Simulation summary

MgO3Sn (No. 62)
functional: hybrid DFT (HSE06)
average volume per atom: 11 Å^3/atom

InMg8 (130) surface (No. 12)
functional: DFT (r2SCAN)
surface energy: 0.6 J m⁻²

Zn2SiO4-III (Pnma)
functional: DFT (r2SCAN)
κ_lat along the a axis at 300 K from the phonon Boltzmann equation in r2SCAN: 8.80 W/(m K)
b-axis κ_l at T = 300 K obtained by solving the BTE with the r²SCAN functional: 12.74 W/(m K)
c-axis lattice thermal conductivity at 300 K from the Boltzmann transport equation with r2SCAN: 12.70 W/(m K)
thermal-conductivity-weighted median phonon mean free path at 300 K from r2SCAN BTE calculations: 112.5 nm
mean κ_lat at 300 K with no phonon–isotope scattering (r2SCAN phonon BTE): 11.71 W/(m K)
4-phonon to total scattering rate ratio for heat-carrying modes (phonon BTE, r2SCAN, 300 K): 9.0 %

AgAlCdTe3 (No. 122)
functional: DFT (r2SCAN)
low-frequency dielectric constant: 10

LaMg6Sn2 (113) surface (No. 123)
functional: DFT (r2SCAN)
surface energy: 0.7 J m⁻²

N6W5 (No. 193)
functional: hybrid DFT (HSE06)
average volume per atom: 10 Å^3/atom

HfTi4Te10 (C2/m)
functional: r²SCAN+rVV10
average volume per atom: 28 Å^3/atom

AlGaN2 (100) surface (No. 33)
functional: DFT (r2SCAN)
surface energy: 2.1 J m⁻²

Cl8Mn2Na3 (No. 2)
functional: r²SCAN+U+rVV10
remark: the magnetic order is undecided
net spin moment: 0.7 μB/atom

B20 GeRu (No. 198)
functional: hybrid DFT (HSE06)
calculated minimum direct band gap: 0.70 eV
calculated density: 10.26 g/cm3
formation energy with respect to competing phases: -46 meV per atom
lab value: band gap 0.15 eV (B20 cubic, ceramic, electrical resistivity)

Al8Cu4Lu (310) surface (No. 139)
functional: DFT (r2SCAN)
surface energy: 1.3 J m⁻²

AuI4K5 (No. 139), temperature: 600, bands: hse06, doping: 19
functional: Boltzmann transport with scattering in proportion to the density of states (r²SCAN's bands fitted to HSE06's, with spin-orbit coupling)
thermoelectric power for 10¹⁹ electrons/cm³ at 600 K in the DOS scattering model: -380 uV/K
thermopower at 600 K for 10¹⁹ cm⁻³ hole doping with a scattering rate proportional to the density of states: 541 uV/K

As2GeMg (116) surface (No. 122)
functional: DFT (r2SCAN)
surface energy: 0.7 J m⁻²

GeMg2P4Sn (No. 82)
functional: Boltzmann equation in r²SCAN
wave-like tunneling fraction of the lattice thermal conductivity at 300 K from the Boltzmann transport equation with r2SCAN: 0.57 %
κ_ph anisotropy ratio (max/min, 300 K, r2SCAN-BTE): 1.09
lowest directional κ_L at 300 K (r2SCAN, phonon BTE): 17.74 W/(m K)
mean relative phonon linewidth at 300 K (BTE, r2SCAN): 0.72 %
r²SCAN-calculated mean κ_ph at 300 K: 18.3 W/(m K)

BiO5Ru (No. 1)
functional: r²SCAN+rVV10
enthalpy of formation: -0.9 eV/atom

O4Y2Zn (No. 12)
functional: r²SCANh
net spin moment: 0.0 μB/atom

K2Pd4P3 (I-4m2), (001) surface
functional: DFT (r2SCAN)
surface energy: 0.4 J m⁻²

MgSnN2 (Pna21)
functional: hybrid DFT (HSE06)
HSE06 Fermi surface complexity factor for electrons: 1
HSE06 conduction-band effective mass in the light-mass direction: 0.20 m_0
m_e* (HSE06, heaviest direction): 0.22 m_0
HSE06 minimum direct CB1–CB2 splitting near the CBM: 2.57 eV
assured electron complexity factor (HSE06): 1
assured DOS mass m_d* for electrons from HSE06: 0.20 m_0

PrRu2SiC (Cmcm)
functional: DFT (r2SCAN)
calculated density: 8.08 g/cm3
formation energy with respect to competing phases: -42 meV per atom
DOS at E_F: 0.48 per eV per atom

AgO2Tl (No. 166)
functional: r²SCAN+rVV10
average volume per atom: 16 Å^3/atom

CuGeLi (No. 187)
functional: DFT (r2SCAN)
rms electron velocity at the Fermi level: 9.79 10⁵ m/s
plasma frequency ω_p along a: 6.32 eV
b-axis plasma frequency: 6.32 eV
intraband plasma frequency for c-axis polarisation: 7.74 eV

SrLaTa2O3N3 (P1)
functional: hybrid DFT (HSE06)
enthalpy of formation: -2.2 eV/atom

RbZn4P3 (P4/mmm)
functional: r²SCAN+rVV10
calculated density: 4.52 g/cm3
formation energy with respect to competing phases: -14 meV per atom
cohesive energy of the solid: 2.67 eV/atom

NbO2 (100) surface (No. 14)
functional: r²SCAN+rVV10
surface energy: 1.4 J m⁻²

Ga2GeO5 (Pnnm), temperature: 300
functional: Boltzmann equation in the hybrid HSE06
mean phonon thermal conductivity at 300 K from Boltzmann transport with the HSE06 hybrid functional: 4.29 W/(m K)
smallest principal value of the HSE06 BTE lattice thermal conductivity tensor at 300 K: 3.13 W/(m K)
HSE06 Boltzmann-transport lattice thermal conductivity anisotropy (highest/lowest direction) at 300 K: 1.73
HSE06-BTE average phonon linewidth normalized by frequency at 300 K: 3.20 %
wave-like tunneling fraction of κ_L at 300 K from the Boltzmann transport equation with HSE06: 13.00 %

BrSTi (No. 59)
functional: r²SCAN+D4, for the best-conducting or the mean polarisation
remark: above a zero of ε1 at 0.85 eV that is too damped to count
lowest plasmon energy for the most conductive or the average polarisation: 20.69 eV

stannite Cu2GeS4Zn (No. 121)
functional: r²SCAN+rVV10
lattice contribution to the thermal conductivity at 300 K, maximized over direction (Boltzmann equation, r2SCAN functional): 10.76 W/(m K)

CsCu4Se3 (No. 123)
functional: DFT-PBEsol
net spin moment: 0.0 μB/atom

defect chalcopyrite Ga2S4Zn
functional: DFT (r2SCAN)
ion-clamped dielectric constant (r²SCAN): 5.51

BaCl12Mn4 (No. 204)
functional: r²SCAN+U+rVV10
DOS at E_F: 0.23 per eV per atom

S3Zr (No. 11)
functional: hybrid DFT (HSE06)
calculated E_g: 2.0 eV
lab value: optical gap 2.17 eV (monoclinic, single crystal, optical transmission)

Ba5Bi3O (I4/mcm)
functional: r²SCAN+rVV10
modulus of rigidity (G): 20 GPa
Young's modulus of elasticity: 49 GPa